formula, space group, system, functional, result, experimental value
gallium(II) sulfide, "R-3m, #166", "Sc substituting for Ga, 1 in 14", r2SCAN+D3(BJ)-ATM, calculated width of the largest electronic gap close to E_F 1.453 eV; calculated energy gap between occupied and unoccupied states 1.453 eV, "GaS (3-layer polytype, R-3m): band gap = 2.55 eV (film, room-temperature photoluminescence)"
CsYZnTe3, "Cmcm, #63", "Hf substituting for Y, 1 in 6", N12-SX, calculated width of the largest electronic gap close to E_F 1.506 eV; calculated energy gap between occupied and unoccupied states 0.532 eV; M_tot per cell 1 μB; max. atomic spin moment m_s 0.379 μB, -